First-principles data

orthorhombic BiAg<sub>2</sub>O<sub>3</sub> (Pnn2, no. 34), Br on the O site (site 1 of 3), substitution level 1/12 / MACE-MPA-0 (machine-learned potential) / energy of substitution: -0.05 eV
monoclinic Al<sub>2</sub>Ru<sub>7</sub>CoTi<sub>6</sub> (C2, no. 5) / PET-OMat-S (machine-learned potential) / bulk modulus B<sub>0</sub>: 198 GPa
B8C4SeS3 (C2) / DFT-r2SCAN / enthalpy of formation: -0.18 eV per atom
monoclinic La<sub>6</sub>NSe<sub>3</sub>S<sub>2</sub> (C2/m, no. 12) / r2SCAN+D4+SOC / electronic density of states near the Fermi level (within about 0.4 eV): 0.423 states/eV per atom
orthorhombic CoTi<sub>3</sub>Si<sub>2</sub> (Pnnm, no. 58), (001) facet, 11.2 Å slab / DFT-HSE06 / work function: 4.07 eV
In2GaAl2B3P8 (P222) / MGGAC / hole effective mass (harmonic mean over directions): 0.313 m0
tetragonal ZnPd<sub>2</sub>Pt<sub>9</sub> (P4/mmm, no. 123) / DFT-PBEsol / electronic density of states near the Fermi level (within about 0.4 eV): 1.191 states/eV per atom
orthorhombic SnGa<sub>4</sub>Pd<sub>3</sub>Ba<sub>2</sub> (C222, no. 21), Zn on the Ga site (site 1 of 3), substitution level 1/12 / DFT-r2SCAN / energy of substitution: 0.29 eV
tetragonal InAg<sub>2</sub>BSe<sub>4</sub> (I-4, no. 82), Tl on the In site, substitution level 1/4 / MS0 (remark: doubtful: it includes the strain energy of another functional's geometry) / energy of substitution: 0.92 eV
Ba4Pd3Cu (Pmm2), Au substituting for Pd (site 1 of 3), 1 in 12 / BEEF-vdW / electronic density of states near the Fermi level (within about 0.4 eV): 0.534 states/eV per atom
H2CoO2 (P-3m1), sheet, 1 layer / DFT (LDA) / work function: 1.99 eV
AlNb<sub>2</sub>C MAX phase, Mg on the Al site, substitution level 1/8 / DFT-r2SCAN / lattice parameter a: 3.106 angstrom / lattice constant c: 14.06 angstrom / average distance from the dopant site to its 12 nearest neighbors: 3.018 angstrom / relative change in volume per atom: 0.866 %
tetragonal Cu<sub>4</sub>PbCa<sub>3</sub>As<sub>4</sub>F<sub>4</sub> (I4mm, no. 107) / DFT-r2SCAN / density ρ: 5.838 g/cc / average nearest-neighbor distance ⟨d<sub>NN</sub>⟩: 2.387 angstrom / lattice parameter a: 5.544 angstrom / lattice constant c: 17.72 angstrom / average nearest-neighbor distance around Ca (CN = 4): 2.291 angstrom / average nearest-neighbor distance around Pb (CN = 4): 2.737 angstrom
NbCo2Cu (Fm-3m), (110) surface, 6.1 Å film / DFT-HSE06 / work function: 4.52 eV
orthorhombic MoTaSi (Ima2, no. 46), (010) facet, 6.0 Å slab / DFT-HSE06 / work function: 3.96 eV
orthorhombic Al<sub>2</sub>BiLaO<sub>6</sub> (Imm2, no. 44) / DD-RSH-CAM / calculated widest band gap in the vicinity of the Fermi level: 5.688 eV / calculated HOMO-LUMO gap: 5.688 eV
orthorhombic AuRh<sub>2</sub>Ba<sub>5</sub> (Fmmm, no. 69) / vdW-DF3-opt2 / electronic density of states near the Fermi level (within about 0.4 eV): 0.668 states/eV per atom
trigonal Zn<sub>3</sub>Hg<sub>4</sub>CdS<sub>8</sub> (P3m1, no. 156), neutral vacant Hg site (site 3 of 4), periodic cell with 48 atoms / DFT-r2SCAN (remark: doubtful: the moment doesn't fit the electron count, so bands are partly filled on this k-mesh) / net spin magnetic moment per cell: 1.249 μ_B / largest local spin magnetic moment μ<sub>spin</sub>: 0.190 μ_B
hexagonal GaCu<sub>3</sub>Mg<sub>2</sub> (P6<sub>3</sub>/mmc, no. 194) / MS0 (remark: doubtful: it includes the strain energy of another functional's geometry) / enthalpy of formation: -0.29 eV per atom
orthorhombic TaYN<sub>2</sub>O (Pmc2<sub>1</sub>, no. 26), (010) facet, 12.2 Å slab / r2SCAN+D3(BJ) / E<sub>vac</sub> − E<sub>VBM</sub>: 5.22 eV
tetragonal TaRb<sub>2</sub>FrTe<sub>4</sub> (I-42m, no. 121) / DFT-PBEsol / calculated direct band gap: 1.310 eV
monoclinic GaZnAgS<sub>3</sub> (Cm, no. 8), (010) facet, 7.6 Å slab / r2SCAN+D3(BJ) (remark: doubtful: it includes the strain energy of another functional's geometry) / surface formation energy: 0.56 J/m²
orthorhombic Mn<sub>3</sub>ZrHfGe<sub>4</sub> (Fmm2, no. 42) / DFT-PBEsol / density ρ: 8.978 g/cc / average nearest-neighbor distance ⟨d<sub>NN</sub>⟩: 2.522 angstrom / lattice parameter a: 5.077 angstrom / unit-cell parameter b: 8.814 angstrom / lattice constant c: 11.99 angstrom / average nearest-neighbor distance around Hf (CN = 15): 2.972 angstrom
tetragonal CoRu<sub>3</sub>Y<sub>2</sub>Si<sub>4</sub> (P-4m2, no. 115), Ir on the Co site, substitution level 1/4 / DFT-PBEsol / electronic density of states near the Fermi level (within about 0.4 eV): 0.489 states/eV per atom
orthorhombic SnSc<sub>2</sub>MgSi (Pmc2<sub>1</sub>, no. 26) / PET-OMat-S (machine-learned potential) / atomic volume: 21.1 Å3/atom
orthorhombic AuY (Cmcm, no. 63), (100) facet, 5.5 Å slab / DFT-PBEsol / work function: 3.47 eV
rhombohedral Ta<sub>15</sub>Ba<sub>2</sub>O<sub>32</sub> (R-3, no. 148) / DFT-r2SCAN / atomic volume: 12.8 Å3/atom [expt.: volume = 12.61 Å³/atom (diffraction)]
trigonal HfTi<sub>2</sub>CN<sub>2</sub> (P-3m1, no. 164), Zr on the Hf site, 25% Zr-doped / DFT-PBEsol / electronic density of states near the Fermi level (within about 0.4 eV): 0.328 states/eV per atom
tetragonal Be<sub>2</sub>RaP<sub>2</sub> (I4/mmm, no. 139) / PET-MAD-S 1.6 (machine-learned potential) / atomic volume: 19.2 Å3/atom
La2Pt2Ge3 (P21/m), Si substituting for Ge (3-fold site), 1 in 12 / DFT-r2SCAN / lattice parameter a: 4.423 angstrom / unit-cell parameter b: 7.114 angstrom / lattice constant c: 9.600 angstrom / average distance from the dopant site to its 3 nearest neighbors: 2.467 angstrom / relative change in volume per atom: -0.361 %
monoclinic NbCa<sub>2</sub>N<sub>3</sub> (C2/c, no. 15), (001) facet, 7.9 Å slab / DFT-HSE06 / electron affinity (EA): 1.47 eV
tetragonal Al<sub>3</sub>Ir<sub>4</sub>Fe (P4/mmm, no. 123), neutral vacant Al site (site 2 of 3), periodic cell with 32 atoms / DFT-r2SCAN / average nearest-neighbor outward relaxation at the defect site: -0.004 angstrom / maximum displacement of a host atom from its unrelaxed position: 0.056 angstrom